CrRh$_3$O$_6$ (space group Pc, monoclinic); r2SCAN meta-GGA; shear modulus 121 GPa; Young's modulus 314 GPa
BaMg$_2$BiSb (space group Pnma, orthorhombic); r2SCAN meta-GGA; formation energy -0.8 eV per atom
PbSnO$_3$ (space group R$\bar{3}$, rhombohedral); Meep, on r²SCAN+rVV10 with the gap of HSE06; wire-grid extinction ratio at 193 nm 33.3 dB; wire-grid transmittance at 193 nm 29 %
gamma-Fe2SiO4 (space group Fd-3m); r²SCAN+U; bulk modulus 200 GPa [experimental value: bulk modulus 197 GPa (powder X-ray diffraction under hydrostatic pressure)]
IrAsS (space group R3m, rhombohedral), temperature: 300; r²SCAN+D4; lattice thermal conductivity along c at 300 K by the Boltzmann equation in r2SCAN 35.33 W/(m K)
ZnMnS$_2$ (space group P$\bar{4}$m2, tetragonal), temperature: 300; Boltzmann equation in r²SCAN; mean width of the phonons, as a share of their frequency, at 300 K by the Boltzmann equation in r2SCAN 1.88 %; share of the lattice thermal conductivity that is tunnelling between modes at 300 K by the Boltzmann equation in r2SCAN 0.88 %
Lu$_3$VO$_7$ (space group C2/m, monoclinic); HSE06 hybrid DFT; calculated band gap 4.6 eV
Li$_3$CaSi$_8$ (space group P$\bar{3}$m1, trigonal); r2SCAN meta-GGA; density 2.02 g/cm³; energy above competing phases 165 meV/atom; cohesive energy 3.73 eV/atom; states at Fermi level 0.39 per eV per atom
Ni$_4$Bi$_3$(021) (space group Cmcm, orthorhombic), spin-unpolarized; r²SCAN+rVV10; work function 4.2 eV
Mg6Sn2Sb (space group P-3m1), (0001) surface; r2SCAN meta-GGA; surface energy 0.5 J/m²
PrB$_2$C$_2$ (space group P4/mbm, tetragonal); r2SCAN meta-GGA; resistivity at 300 K of a square wire 8 nm wide in r2SCAN 33.8 μΩ cm
AlBO$_3$ (space group Cc, monoclinic); a fit to the RPA's screening (on r²SCAN's bands); inverse range of the screening 1.44 Å⁻¹
ordered Li$_3$Sn$_{0.5}$Ge$_{0.5}$ (space group P4/mmm, tetragonal); DFT (PBEsol); volume 16 Å³ per atom
C15 PuCo$_2$ (space group Fd$\bar{3}$m, cubic); r2SCAN meta-GGA; volume 15 Å³ per atom [experimental value: volume 14.55 Å³/atom (diffraction)]
TlTaW$_2$Te$_6$ (space group P$\bar{6}$2m, hexagonal); G0W0 with spin-orbit coupling; calculated band gap 0.7 eV
Mg$_2$TiGeO$_6$ (space group R3, rhombohedral); r2SCAN meta-GGA; net magnetic moment 0.0 μB per atom